Calculated properties

According to r²SCAN+SOC, a neutral zinc vacancy (4-fold site) in Zr$_{2}$Zn$_{3}$ in P4/mbm (30-atom cell) has a density of states within about 0.4 eV of the Fermi energy of 0.485 states/eV per atom.

At the HISS level, Hf$_{3}$Mo$_{2}$Pd(010) surface in Cmmm (13.7 Å film) (remark: doubtful: it includes the strain energy of another functional's geometry) shows an E$_{surf}$ of 2.81 J/m2.

According to PBEsol+DMFT, MgFeIr$_{2}$(110) surface in Fm$\bar{3}$m (4.3 Å film) has a calculated band gap of 0.00 eV.

According to GGA-PBEsol, a neutral interstitial lithium atom in SnSi$_{11}$ in C222 (48-atom cell, Si-rich) (remark: doubtful) has a formation energy E$_{f}$ of -0.13 eV.

According to HSE, Pd substituting for Al (next to 9 Al and 3 Mn) in gamma2-Mn5Al8 in R3m (1 in 16) has a substitutional energy of -2.25 eV.

According to GGA-PBEsol, a substitutional zinc impurity at the platinum site in RhPtSi in F$\bar{4}$3m (1 in 8) has a density of states within about 0.4 eV of the Fermi energy of 0.270 states/eV per atom.

At the GGA-PBEsol level, the (11-20) surface of RbKCd2As2 in P-3m1 (4.5 Å film) shows a calculated smallest valence-to-conduction band gap at the same k-point of 1.054 eV.

According to r²SCAN+D3(BJ)-ATM+SOC, a substitutional tin impurity at the indium site (site 1 of 4) in In$_{4}$Te$_{2}$SeS in R3m (1 in 16) has a substitutional energy of 1.26 eV.

At the DFT-LDA level, Co$_{2}$Cu$_{5}$(100) surface in Immm (4.9 Å film) (remark: doubtful: it includes the strain energy of another functional's geometry) shows an E$_{surf}$ of 2.76 J/m2.

At the HSE level, a substitutional ruthenium impurity at the tungsten site in scheelite-type BaWO$_{4}$ in I4$_{1}$/a (1 in 8) shows a lattice parameter a of 5.646 Å, a unit-cell edge length c of 12.76 Å, an average distance from the impurity site to the 4 nearest atoms of 1.758 Å and a volume change per atom of -0.114 %.

According to WC, RbLaS2 in R-3m has a calculated band gap of 2.43 eV. Experimentally, RbLaS2 (R-3m) has an optical gap of 3.84 eV (at room temperature, from photoluminescence excitation spectra, on an Eu-doped single crystal).

At the r²SCAN level, the (110) surface of Ti2Al3 in P4/m (4.4 Å film) shows an E$_{surf}$ of 2.31 J/m2.